Relaxed structures from a DFT study of B on Se's site in ZnSe (F-43m)

They can include metastable forms and reference structures, such as a clean host or a free molecule. Learned potentials proposed many of the starting structures, and made any amorphous part.

A periodic cell (BSe26Zn27, charge +3), relaxed in r2SCAN:
54
Lattice="-8.4998 0 8.4998 0 8.4998 8.4998 -8.4998 8.4998 0" pbc="T T T"
Zn -2.81 0.039 2.832
Zn -2.866 5.523 2.809
Zn -5.479 7.981 3.009
Se -9.854 9.937 4.201
Se -4.251 4.164 4.262
Se -7.134 6.944 4.312
Zn -8.506 8.504 5.642
Zn -5.623 0.114 5.733
Zn -8.431 2.839 5.66
Zn -5.669 5.52 5.704
Zn -11.316 5.692 5.655
Zn -0.165 5.782 5.739
Zn -11.407 11.261 5.727
Zn -5.716 11.358 5.773
Zn -2.548 8.199 5.876
Se -4.296 7.091 7.014
Se -9.896 12.696 7.041
Se -9.946 7.132 7.057
Se -7.095 9.895 7.06
Se -7.087 4.184 7.19
Se -12.91 10.015 7.308
Zn -0.231 8.151 8.209
Zn -8.515 5.726 8.423
Zn -2.773 5.736 8.371
Zn -11.371 8.545 8.46
Zn -5.669 8.539 8.492
Zn -8.504 11.29 8.505
Zn -2.887 11.285 8.5
Zn -5.679 14.021 8.494
Zn -14.41 11.433 8.949
Se -9.919 4.236 9.808
Se -12.71 6.957 9.829
Se -7.106 7.122 9.867
Se -9.943 9.893 9.919
Se -4.246 9.882 9.914
Se -7.088 12.668 9.915
Se -12.661 12.94 9.884
Se -9.882 15.547 9.95
B -14.723 11.287 11.15
Zn -8.584 2.863 11.2
Zn -5.513 5.966 11.234
Zn -11.227 11.473 11.19
Zn -8.453 8.558 11.305
Zn -5.67 11.282 11.335
Zn -8.498 14.047 11.328
Se -13.339 10.22 12.159
Se -15.426 12.694 12.514
Se -9.924 7.041 12.626
Se -7.075 9.892 12.772
Se -9.927 12.702 12.797
Se -12.703 15.686 12.825
Se -12.71 12.71 15.537
Se -15.516 15.491 15.528
Se -9.891 9.907 15.572

A periodic cell (BSe26Zn27, charge +2, atomic moments summing to 0.6 μB), relaxed in r2SCAN:
54
Lattice="-8.4998 0 8.4998 0 8.4998 8.4998 -8.4998 8.4998 0" pbc="T T T"
Zn -8.541 11.096 2.688
Zn -2.852 5.505 2.814
Zn -2.809 0.058 2.85
Zn -5.482 7.998 3.033
Se -4.263 4.176 4.285
Se -7.136 6.95 4.331
Se -9.928 9.931 4.304
Zn -8.442 2.864 5.638
Zn -5.674 5.534 5.734
Zn -11.305 5.698 5.66
Zn -8.525 8.495 5.681
Zn -14.115 8.6 5.741
Zn -5.723 11.4 5.723
Zn -2.536 8.205 5.844
Zn -11.446 11.278 5.804
Se -4.272 7.115 7.009
Se -7.09 9.922 7.047
Se -9.874 12.735 7.019
Se -9.944 7.108 7.114
Se -7.095 4.184 7.198
Se -12.934 10.009 7.336
Zn -0.201 8.155 8.14
Zn -2.693 5.797 8.379
Zn -8.517 5.69 8.491
Zn -11.383 8.546 8.486
Zn -5.67 8.551 8.476
Zn -8.517 11.312 8.492
Zn -2.859 11.316 8.525
Zn -5.687 14.043 8.472
Zn -14.416 11.518 9.037
Se -12.604 13.01 9.82
Se -9.871 4.172 9.9
Se -12.723 6.942 9.854
Se -7.078 7.128 9.873
Se -9.948 9.919 9.92
Se -4.242 9.891 9.911
Se -7.085 12.683 9.915
Se -9.821 15.633 9.95
B -14.947 11.144 11.13
Zn -11.327 11.474 11.173
Zn -5.492 5.916 11.253
Zn -8.453 8.562 11.284
Zn -5.667 11.292 11.339
Zn -8.501 14.069 11.324
Se -13.388 10.241 12.114
Se -15.401 12.778 12.527
Se -9.915 7.042 12.609
Se -7.073 9.896 12.771
Se -9.948 12.709 12.761
Se -12.686 15.691 12.82
Zn -8.548 5.603 14.016
Se -12.698 12.706 15.544
Se -15.537 15.444 15.454
Se -9.896 9.922 15.553

A periodic cell (BSe26Zn27, charge +3), relaxed in r2SCAN:
54
Lattice="-8.4998 0 8.4998 0 8.4998 8.4998 -8.4998 8.4998 0" pbc="T T T"
Zn -5.694 2.833 2.923
Zn -8.466 5.585 2.901
Zn -11.363 8.53 2.91
Zn -8.394 11.106 2.876
Zn -2.796 5.637 2.968
Zn -5.342 8.161 3.11
Se -4.224 4.225 4.311
Se -7.104 7.101 4.273
Se -9.949 9.923 4.305
Zn -3.081 8.202 5.444
Zn -8.359 2.995 5.689
Zn -11.367 5.7 5.665
Zn -5.575 5.766 5.663
Zn -8.526 8.55 5.699
Zn -5.795 11.295 5.67
Zn -8.507 14.028 5.72
Zn -11.342 11.306 5.754
Se -9.962 7.133 7.043
Se -6.992 4.403 7.097
Se -7.102 9.884 7.127
Se -4.194 7.1 7.21
Se -12.792 9.871 7.154
Se -9.932 12.705 7.167
Se -9.442 1.799 7.777
Zn -5.345 3.163 8.276
Zn -8.429 5.889 8.398
Zn -8.69 16.595 8.37
Zn -11.31 8.509 8.549
Zn -8.495 11.306 8.55
Zn -3.209 11.377 8.477
Zn -5.709 8.523 8.562
Zn -11.284 14.132 8.606
Zn -5.702 14.09 8.554
B -9.027 2.733 9.487
Se -10.105 4.422 9.607
Se -12.694 6.987 9.914
Se -7.092 7.093 9.98
Se -9.909 9.887 9.955
Se -4.302 9.901 9.992
Se -12.722 12.746 10.044
Se -7.085 12.701 9.974
Se -9.918 15.542 10.069
Zn -8.494 8.535 11.367
Zn -11.246 11.308 11.366
Zn -14.208 14.172 11.386
Se -15.644 12.673 12.697
Se -9.842 7.048 12.815
Se -12.744 9.934 12.779
Se -7.128 9.921 12.842
Se -9.924 12.729 12.843
Se -12.797 15.592 12.776
Zn -5.701 8.502 14.185
Se -12.874 12.763 15.469
Se -15.565 15.497 15.587

A periodic cell (BSe63Zn64, charge +3), relaxed in r2SCAN:
128
Lattice="-11.333 0 11.333 0 11.333 11.333 -11.333 11.333 0" pbc="T T T"
Zn -8.476 5.647 2.882
Zn -5.616 8.457 2.854
Zn -14.18 11.345 2.888
Zn -11.167 13.924 2.852
Zn -2.924 5.758 3.012
Zn -8.136 10.976 3.175
Se -4.244 4.209 4.285
Se -7.054 7.075 4.271
Se -9.934 9.902 4.28
Se -12.734 12.729 4.285
Zn -8.499 2.842 5.698
Zn -11.309 5.661 5.695
Zn -5.642 5.662 5.697
Zn -14.173 8.51 5.671
Zn -8.462 8.491 5.694
Zn -2.811 8.468 5.68
Zn -17 11.332 5.687
Zn -11.338 11.341 5.731
Zn -5.655 11.309 5.667
Zn -14.142 14.156 5.716
Zn -8.546 14.156 5.694
Zn -11.334 16.928 5.674
Se -7.054 4.242 7.103
Se -9.903 7.107 7.083
Se -4.223 7.074 7.113
Se -12.761 9.919 7.087
Se -7.057 9.914 7.108
Se -15.568 12.727 7.099
Se -9.909 12.733 7.115
Se -12.732 15.557 7.118
Zn -3.167 10.998 8.203
Zn -8.393 5.778 8.441
Zn -11.187 2.989 8.487
Zn -14.179 5.711 8.472
Zn -17.005 8.507 8.512
Zn -11.316 8.547 8.482
Zn -5.647 8.486 8.523
Zn -14.153 11.332 8.528
Zn -8.502 11.311 8.521
Zn -5.78 14.143 8.471
Zn -16.954 14.16 8.499
Zn -11.318 14.152 8.542
Zn -14.158 16.974 8.519
Zn -8.504 16.985 8.509
Zn -11.321 19.727 8.503
Se -9.819 4.402 9.9
Se -12.775 7.148 9.863
Se -15.588 9.914 9.928
Se -9.914 9.909 9.935
Se -18.399 12.711 9.93
Se -12.736 12.735 9.938
Se -7.106 12.736 9.934
Se -15.568 15.562 9.944
Se -9.899 15.571 9.936
Se -12.735 18.378 9.948
Se -7.033 7.104 9.961
Se -4.241 9.896 10.003
Se -12.295 1.808 10.586
Zn -8.128 3.175 11.044
Zn -11.27 5.864 11.224
Zn -11.535 22.254 11.163
Zn -14.162 8.529 11.348
Zn -8.49 8.517 11.345
Zn -14.123 14.166 11.347
Zn -3.216 14.267 11.332
Zn -5.709 17.006 11.35
Zn -16.93 11.347 11.367
Zn -11.317 11.339 11.351
Zn -5.727 11.337 11.358
Zn -8.507 14.162 11.366
Zn -16.941 17.011 11.353
Zn -11.318 16.957 11.359
Zn -14.153 19.747 11.373
Zn -8.502 19.759 11.373
B -11.82 2.74 12.287
Se -12.91 4.412 12.494
Se -15.554 7.05 12.744
Se -18.372 9.874 12.726
Se -9.908 7.103 12.776
Se -12.741 9.916 12.758
Se -7.093 9.912 12.781
Se -15.538 12.742 12.771
Se -9.908 12.741 12.775
Se -4.298 12.726 12.795
Se -18.363 15.602 12.822
Se -12.735 15.571 12.782
Se -7.082 15.576 12.773
Se -15.572 18.4 12.805
Se -9.902 18.371 12.783
Se -12.771 21.178 12.845
Zn -8.528 5.668 14.189
Zn -11.331 8.534 14.175
Zn -14.135 11.323 14.188
Zn -8.505 11.337 14.194
Zn -16.911 14.149 14.179
Zn -11.306 14.166 14.18
Zn -5.718 14.163 14.213
Zn -14.14 16.983 14.199
Zn -11.298 19.741 14.212
Zn -17.016 19.831 14.185
Se -21.27 15.506 15.537
Se -12.704 7.076 15.61
Se -15.554 9.896 15.598
Se -9.919 9.92 15.611
Se -7.101 12.74 15.628
Se -18.39 12.777 15.604
Se -12.738 12.753 15.593
Se -15.564 15.578 15.62
Se -9.911 15.574 15.618
Se -18.434 18.405 15.588
Se -12.746 18.396 15.63
Se -15.596 21.247 15.592
Zn -11.333 11.356 16.987
Zn -14.126 14.166 17
Zn -17.01 17.004 16.999
Zn -19.837 19.829 17.005
Se -12.695 9.892 18.438
Se -15.604 12.778 18.413
Se -18.453 15.581 18.38
Se -21.245 18.37 18.393
Se -15.607 18.433 18.405
Se -18.424 21.243 18.426
Se -9.947 12.755 18.463
Se -12.747 15.574 18.466
Zn -8.496 11.339 19.803
Se -15.705 15.632 21.13
Se -18.424 18.415 21.25
Se -21.201 21.189 21.23

A periodic cell (BSe63Zn64, charge +2, atomic moments summing to 0.6 μB), relaxed in r2SCAN:
128
Lattice="-11.333 0 11.333 0 11.333 11.333 -11.333 11.333 0" pbc="T T T"
Zn -11.358 13.938 2.643
Zn -2.833 5.587 2.815
Zn -5.66 8.373 2.814
Zn -8.301 10.84 3.037
Se -4.266 4.216 4.243
Se -12.76 12.733 4.227
Se -7.086 7.018 4.252
Se -9.988 9.802 4.3
Zn -5.678 0.016 5.69
Zn -2.883 2.808 5.673
Zn -5.67 5.612 5.689
Zn -0.117 5.733 5.656
Zn -8.518 8.37 5.684
Zn -14.172 8.507 5.672
Zn -11.373 11.337 5.673
Zn -8.591 14.267 5.722
Zn -5.354 11.02 5.931
Se -4.244 7.073 7.049
Se -7.136 9.905 7.044
Se -9.924 12.75 7.046
Se -12.73 15.548 7.031
Se -7.096 4.218 7.116
Se -9.93 7.027 7.132
Se -12.758 9.917 7.09
Se -15.633 12.765 7.14
Zn -2.814 5.653 8.45
Zn -11.283 2.862 8.498
Zn -14.165 5.677 8.499
Zn -17.007 8.514 8.5
Zn -11.341 8.497 8.504
Zn -5.652 8.504 8.457
Zn -14.191 11.332 8.504
Zn -8.508 11.368 8.501
Zn -11.338 14.151 8.498
Zn -5.685 14.153 8.508
Zn -8.497 16.954 8.478
Zn -8.494 5.617 8.555
Zn -19.797 11.429 8.563
Zn -17.095 14.14 8.618
Se -12.764 7.09 9.922
Se -7.079 7.133 9.861
Se -15.615 9.93 9.933
Se -9.92 9.936 9.883
Se -4.239 9.913 9.89
Se -12.758 12.748 9.904
Se -7.084 12.744 9.91
Se -15.547 15.584 9.875
Se -9.92 15.561 9.893
Se -12.739 18.404 9.879
Se -9.906 4.208 10.012
Se -18.594 12.855 10.147
Zn -0.313 10.979 10.982
Zn -5.529 5.816 11.19
Zn -11.343 5.675 11.318
Zn -14.18 8.51 11.331
Zn -8.493 8.537 11.294
Zn -2.816 8.495 11.302
Zn -11.335 11.341 11.314
Zn -5.673 11.316 11.313
Zn -17.035 11.391 11.298
Zn -14.166 14.169 11.321
Zn -8.516 14.156 11.329
Zn -2.877 14.166 11.339
Zn -11.363 16.96 11.297
Zn -5.676 16.971 11.309
Zn -8.536 19.723 11.312
Zn -20.054 14.339 11.836
Se -12.724 4.189 12.728
Se -15.559 7.022 12.724
Se -9.915 7.127 12.704
Se -18.38 9.8 12.68
Se -12.756 9.927 12.734
Se -7.082 9.92 12.737
Se -9.922 12.742 12.741
Se -4.27 12.734 12.732
Se -15.599 12.754 12.746
Se -12.76 15.571 12.746
Se -7.088 15.563 12.731
Se -18.269 15.842 12.651
Se -9.938 18.35 12.737
Se -15.531 18.462 12.75
Se -12.746 21.237 12.785
B -20.595 13.97 13.952
Zn -16.975 14.316 13.992
Zn -8.346 5.877 14.084
Zn -11.305 8.537 14.131
Zn -5.631 8.552 14.149
Zn -14.134 11.371 14.138
Zn -11.359 19.723 14.146
Zn -8.496 11.34 14.156
Zn -2.882 11.346 14.169
Zn -5.693 14.147 14.158
Zn -11.331 14.164 14.151
Zn -8.511 16.944 14.161
Zn -14.176 16.98 14.159
Se -19.039 13.085 14.967
Se -21.111 15.615 15.353
Se -12.755 7.079 15.497
Se -15.573 9.879 15.51
Se -9.912 9.924 15.577
Se -12.736 12.743 15.579
Se -7.09 12.742 15.588
Se -15.61 15.56 15.579
Se -9.93 15.564 15.59
Se -12.778 18.383 15.6
Se -18.353 18.509 15.62
Se -15.579 21.272 15.604
Zn -14.149 8.463 16.964
Zn -8.487 8.561 17.011
Zn -11.319 11.335 16.997
Zn -14.13 14.183 16.961
Zn -8.505 14.161 17.003
Zn -16.977 17.028 16.99
Zn -11.341 16.981 17.008
Se -21.221 18.355 18.34
Se -12.746 9.891 18.385
Se -9.916 12.745 18.429
Se -15.558 12.771 18.403
Se -18.388 15.56 18.379
Se -12.753 15.569 18.435
Se -15.584 18.427 18.425
Se -18.433 21.294 18.468
Zn -11.323 8.433 19.75
Zn -14.15 11.319 19.811
Se -12.756 12.772 21.226
Se -15.581 15.563 21.224
Se -18.422 18.379 21.213
Se -21.22 21.186 21.198

A periodic cell (BSe26Zn27, charge +2, net moment 1 μB), relaxed in HSE06 with forces of up to 0.14 eV/Å left:
54
Lattice="-8.4998 0 8.4998 0 8.4998 8.4998 -8.4998 8.4998 0" pbc="T T T"
Zn -8.543 11.103 2.695
Zn -2.855 5.503 2.813
Zn -2.814 0.057 2.853
Zn -5.488 8 3.038
Se -4.26 4.17 4.284
Se -7.149 6.945 4.337
Se -9.935 9.932 4.303
Zn -8.437 2.866 5.639
Zn -5.67 5.533 5.73
Zn -11.302 5.698 5.663
Zn -8.527 8.501 5.68
Zn -14.113 8.606 5.743
Zn -5.722 11.391 5.731
Zn -2.543 8.21 5.839
Zn -11.448 11.275 5.805
Se -4.278 7.111 7.017
Se -9.882 12.737 7.014
Se -9.938 7.109 7.111
Se -7.094 9.919 7.057
Se -7.091 4.192 7.193
Se -12.939 10.021 7.342
Zn -0.184 8.159 8.143
Zn -2.699 5.792 8.386
Zn -8.52 5.686 8.489
Zn -11.383 8.546 8.479
Zn -5.667 8.554 8.481
Zn -8.524 11.316 8.486
Zn -2.86 11.316 8.524
Zn -5.69 14.044 8.47
Zn -14.42 11.513 9.026
Se -12.616 13.001 9.83
Se -9.875 4.17 9.904
Se -12.722 6.946 9.85
Se -7.081 7.125 9.864
Se -9.944 9.915 9.914
Se -4.242 9.9 9.917
Se -7.086 12.677 9.909
Se -9.821 15.635 9.953
B -14.941 11.141 11.134
Zn -11.318 11.471 11.172
Zn -5.494 5.92 11.254
Zn -8.449 8.562 11.282
Zn -5.67 11.294 11.341
Zn -8.5 14.064 11.318
Se -13.384 10.254 12.115
Se -15.38 12.77 12.527
Se -9.912 7.04 12.602
Se -7.072 9.898 12.771
Se -9.944 12.712 12.763
Se -12.688 15.69 12.827
Zn -8.544 5.59 14.006
Se -15.529 15.44 15.44
Se -12.701 12.71 15.545
Se -9.892 9.925 15.552

A periodic cell (BSe26Zn27, charge +3), relaxed in DD-RSH-CAM with forces of up to 0.25 eV/Å left:
54
Lattice="-8.4998 0 8.4998 0 8.4998 8.4998 -8.4998 8.4998 0" pbc="T T T"
Zn -5.692 2.829 2.93
Zn -8.466 5.578 2.906
Zn -11.364 8.527 2.912
Zn -8.369 11.092 2.872
Zn -2.776 5.626 2.97
Zn -5.354 8.181 3.078
Se -4.233 4.237 4.317
Se -7.108 7.109 4.268
Se -9.947 9.927 4.304
Zn -3.053 8.246 5.473
Zn -8.373 2.983 5.691
Zn -5.583 5.774 5.674
Zn -8.527 8.546 5.701
Zn -5.8 11.296 5.667
Zn -8.508 14.028 5.721
Zn -11.345 11.31 5.753
Se -9.976 7.136 7.046
Se -7.01 4.396 7.104
Se -7.103 9.887 7.13
Se -4.185 7.108 7.219
Se -12.792 9.858 7.151
Se -9.936 12.71 7.169
Se -9.453 1.8 7.756
Zn -5.363 3.143 8.296
Zn -8.438 5.889 8.403
Zn -8.683 16.595 8.378
Zn -8.494 11.309 8.548
Zn -3.216 11.363 8.455
Zn -11.309 8.511 8.555
Zn -5.706 8.518 8.563
Zn -11.286 14.131 8.615
Zn -5.703 14.087 8.558
B -9.013 2.718 9.456
Se -10.098 4.393 9.597
Se -12.676 6.97 9.908
Se -7.09 7.097 9.985
Se -9.904 9.894 9.954
Se -4.304 9.898 9.996
Se -7.085 12.695 9.979
Se -12.723 12.751 10.056
Se -9.922 15.536 10.083
Zn -8.493 8.535 11.366
Zn -11.244 11.309 11.365
Zn -14.207 14.175 11.389
Se -15.644 12.682 12.693
Se -9.834 7.059 12.82
Se -12.75 9.946 12.773
Se -7.132 9.919 12.841
Se -9.927 12.73 12.841
Se -12.796 15.594 12.773
Zn -5.699 8.5 14.179
Zn -11.366 14.2 14.161
Se -12.884 12.777 15.457
Se -15.555 15.496 15.578

A periodic cell (BSe26Zn27, charge +2, net moment 1 μB), relaxed in DD-RSH-CAM:
54
Lattice="-8.4998 0 8.4998 0 8.4998 8.4998 -8.4998 8.4998 0" pbc="T T T"
Zn -8.545 11.078 2.693
Zn -2.851 5.501 2.804
Zn -2.806 0.057 2.855
Zn -5.499 7.994 3.034
Se -4.269 4.184 4.282
Se -7.153 6.94 4.339
Se -9.946 9.941 4.324
Zn -8.436 2.869 5.641
Zn -5.676 5.533 5.746
Zn -11.302 5.697 5.661
Zn -8.525 8.497 5.678
Zn -14.12 8.6 5.747
Zn -5.71 11.386 5.733
Zn -2.57 8.257 5.8
Zn -11.461 11.286 5.817
Se -4.277 7.131 7.003
Se -9.88 12.748 7.014
Se -9.95 7.118 7.113
Se -7.094 9.922 7.051
Se -7.094 4.185 7.209
Se -12.953 10.019 7.356
Zn -0.151 8.186 8.155
Zn -2.697 5.81 8.379
Zn -8.524 5.697 8.49
Zn -11.389 8.544 8.497
Zn -5.67 8.548 8.477
Zn -8.525 11.318 8.482
Zn -2.852 11.312 8.527
Zn -5.695 14.04 8.458
Zn -14.397 11.485 9.02
Se -12.733 6.938 9.845
Se -12.611 13.011 9.823
Se -9.858 4.166 9.904
Se -7.077 7.121 9.87
Se -9.944 9.922 9.916
Se -4.242 9.894 9.914
Se -7.089 12.684 9.909
Se -9.811 15.651 9.952
B -14.913 11.112 11.164
Zn -11.323 11.471 11.174
Zn -5.493 5.911 11.263
Zn -8.451 8.557 11.28
Zn -5.67 11.293 11.338
Zn -8.508 14.064 11.317
Se -13.355 10.235 12.136
Se -15.39 12.747 12.517
Se -9.922 7.05 12.593
Se -7.075 9.897 12.77
Se -9.948 12.708 12.76
Se -12.685 15.698 12.829
Zn -8.546 5.575 13.977
Se -15.538 15.43 15.429
Se -12.69 12.707 15.547
Se -9.889 9.932 15.552

A periodic cell (BSe26Zn27, charge +3), relaxed in HSE06 with forces of up to 0.12 eV/Å left:
54
Lattice="-8.4998 0 8.4998 0 8.4998 8.4998 -8.4998 8.4998 0" pbc="T T T"
Zn -5.691 2.834 2.923
Zn -8.465 5.584 2.902
Zn -11.363 8.528 2.91
Zn -8.392 11.11 2.884
Zn -2.788 5.629 2.97
Zn -5.342 8.158 3.101
Se -4.23 4.231 4.312
Se -7.106 7.099 4.279
Se -9.952 9.921 4.314
Zn -3.073 8.216 5.455
Zn -8.363 2.989 5.685
Zn -5.578 5.765 5.67
Zn -8.527 8.546 5.705
Zn -5.795 11.296 5.673
Zn -8.515 14.03 5.721
Zn -11.343 11.314 5.751
Se -9.972 7.131 7.048
Se -7.004 4.399 7.1
Se -12.785 9.862 7.144
Se -7.105 9.888 7.129
Se -4.196 7.102 7.213
Se -9.933 12.705 7.167
Se -9.439 1.808 7.778
Zn -5.338 3.162 8.273
Zn -8.432 5.891 8.399
Zn -8.692 16.591 8.372
Zn -8.495 11.309 8.549
Zn -3.216 11.368 8.471
Zn -11.307 8.512 8.552
Zn -5.709 8.521 8.558
Zn -11.284 14.132 8.601
Zn -5.703 14.089 8.562
B -9.023 2.734 9.481
Se -10.107 4.413 9.592
Se -12.677 6.975 9.909
Se -7.089 7.098 9.981
Se -9.904 9.892 9.955
Se -4.309 9.895 9.995
Se -7.088 12.696 9.977
Se -12.715 12.756 10.046
Se -9.927 15.532 10.073
Zn -8.494 8.535 11.366
Zn -11.245 11.308 11.364
Zn -14.207 14.173 11.386
Se -15.642 12.681 12.705
Se -9.84 7.051 12.811
Se -12.748 9.938 12.776
Se -7.126 9.922 12.835
Se -9.923 12.732 12.838
Se -12.796 15.593 12.774
Zn -5.701 8.501 14.182
Zn -11.366 14.199 14.161
Se -12.878 12.772 15.47
Se -15.56 15.491 15.582

A periodic cell (BSe26Zn27, charge +2, atomic moments summing to 0.6 μB), relaxed in HSE06 with forces of up to 0.15 eV/Å left:
54
Lattice="-8.4998 0 8.4998 0 8.4998 8.4998 -8.4998 8.4998 0" pbc="T T T"
Zn -8.544 11.103 2.694
Zn -2.855 5.505 2.814
Zn -2.812 0.056 2.854
Zn -5.488 7.999 3.038
Se -4.261 4.172 4.285
Se -7.149 6.945 4.339
Se -9.936 9.933 4.303
Zn -8.437 2.866 5.637
Zn -5.671 5.532 5.732
Zn -11.302 5.698 5.664
Zn -8.527 8.501 5.679
Zn -14.111 8.604 5.744
Zn -5.722 11.391 5.732
Zn -2.543 8.211 5.84
Zn -11.447 11.278 5.805
Se -4.279 7.112 7.017
Se -9.879 12.736 7.018
Se -9.938 7.109 7.111
Se -7.093 9.917 7.057
Se -7.092 4.19 7.193
Se -12.938 10.022 7.341
Zn -0.184 8.159 8.141
Zn -2.7 5.791 8.386
Zn -8.519 5.687 8.489
Zn -11.382 8.548 8.479
Zn -5.667 8.553 8.482
Zn -8.521 11.314 8.488
Zn -2.86 11.317 8.525
Zn -5.691 14.045 8.47
Zn -14.421 11.51 9.025
Se -12.721 6.945 9.849
Se -12.618 13 9.827
Se -9.874 4.173 9.903
Se -7.082 7.125 9.864
Se -9.945 9.915 9.915
Se -4.241 9.899 9.918
Se -7.085 12.677 9.91
Se -9.822 15.635 9.952
B -14.941 11.141 11.134
Zn -11.32 11.472 11.172
Zn -5.493 5.92 11.253
Zn -8.448 8.563 11.282
Zn -5.669 11.293 11.342
Zn -8.5 14.065 11.318
Se -13.384 10.254 12.115
Se -15.379 12.771 12.527
Se -9.911 7.043 12.602
Se -7.071 9.895 12.773
Se -9.946 12.712 12.762
Se -12.687 15.689 12.827
Zn -8.546 5.588 14.004
Se -15.531 15.438 15.437
Se -12.701 12.711 15.545
Se -9.892 9.927 15.551

A periodic cell (BSe26Zn27, charge +3), relaxed in DD-RSH-CAM:
54
Lattice="-8.4998 0 8.4998 0 8.4998 8.4998 -8.4998 8.4998 0" pbc="T T T"
Zn -2.868 0.027 2.888
Zn -5.71 2.829 2.897
Zn -8.451 5.566 2.916
Zn -8.382 11.111 2.901
Zn -2.754 5.617 2.995
Zn -5.351 8.17 3.079
Se -4.249 4.234 4.297
Se -7.099 7.099 4.275
Se -9.962 9.922 4.301
Zn -3.049 8.242 5.463
Zn -8.359 2.987 5.692
Zn -11.359 5.69 5.668
Zn -5.554 5.787 5.68
Zn -8.536 8.534 5.687
Zn -11.371 11.312 5.721
Zn -5.8 11.268 5.691
Zn -8.475 14.019 5.758
Se -9.968 7.129 7.048
Se -7.008 4.427 7.097
Se -12.807 9.88 7.15
Se -7.12 9.872 7.13
Se -9.943 12.697 7.146
Se -4.165 7.11 7.226
Se -9.458 1.809 7.768
Zn -5.37 3.179 8.283
Zn -8.441 5.894 8.428
Zn -8.739 16.582 8.357
Zn -11.328 8.515 8.53
Zn -8.511 11.311 8.532
Zn -3.215 11.398 8.452
Zn -5.698 8.521 8.551
Zn -11.266 14.11 8.609
Zn -5.709 14.115 8.576
B -9.007 2.721 9.46
Se -10.089 4.388 9.616
Se -12.657 6.969 9.924
Se -9.913 9.88 9.949
Se -7.077 7.099 9.983
Se -4.296 9.91 9.979
Se -7.098 12.7 9.96
Se -12.724 12.751 10.05
Se -9.919 15.519 10.083
Zn -8.5 8.524 11.364
Zn -11.254 11.29 11.362
Zn -14.2 14.18 11.391
Se -15.631 12.678 12.711
Se -9.817 7.048 12.84
Se -12.752 9.937 12.776
Se -7.131 9.921 12.832
Se -9.925 12.716 12.842
Se -12.786 15.599 12.777
Zn -5.692 8.508 14.177
Se -12.901 12.787 15.462
Se -15.559 15.519 15.6

A periodic cell (BSe26Zn27, charge +2, atomic moments summing to 0.6 μB), relaxed in DD-RSH-CAM:
54
Lattice="-8.4998 0 8.4998 0 8.4998 8.4998 -8.4998 8.4998 0" pbc="T T T"
Zn -8.559 11.105 2.677
Zn -2.903 5.505 2.785
Zn -2.829 0.054 2.871
Zn -5.493 8.004 3.047
Se -4.272 4.184 4.292
Se -9.935 9.939 4.311
Se -7.133 6.948 4.362
Zn -8.435 2.853 5.608
Zn -11.309 5.678 5.658
Zn -8.525 8.503 5.687
Zn -14.121 8.608 5.75
Zn -5.708 11.372 5.723
Zn -5.662 5.524 5.779
Zn -11.446 11.287 5.799
Zn -2.525 8.198 5.862
Se -4.259 7.101 7.045
Se -9.868 12.735 7.014
Se -9.958 7.11 7.113
Se -7.083 9.915 7.058
Se -7.107 4.177 7.198
Se -12.939 10.021 7.347
Zn -0.185 8.186 8.151
Zn -2.681 5.764 8.417
Zn -5.711 14.061 8.42
Zn -8.525 5.692 8.489
Zn -5.667 8.534 8.493
Zn -11.38 8.55 8.504
Zn -8.503 11.32 8.491
Zn -2.853 11.325 8.522
Zn -14.395 11.514 9.004
Se -12.757 6.956 9.828
Se -12.608 12.993 9.84
Se -9.88 4.187 9.903
Se -7.075 7.108 9.867
Se -9.926 9.916 9.922
Se -4.241 9.901 9.916
Se -7.082 12.706 9.902
Se -9.821 15.657 9.961
B -14.924 11.129 11.149
Zn -11.312 11.455 11.181
Zn -5.492 5.905 11.255
Zn -8.442 8.537 11.28
Zn -5.664 11.314 11.327
Zn -8.484 14.105 11.313
Se -13.372 10.25 12.118
Se -15.393 12.75 12.522
Se -9.94 7.037 12.587
Se -9.936 12.717 12.745
Se -7.062 9.893 12.751
Se -12.696 15.687 12.835
Zn -8.558 5.582 13.978
Se -15.556 15.455 15.422
Se -9.889 9.944 15.544
Se -12.699 12.703 15.54
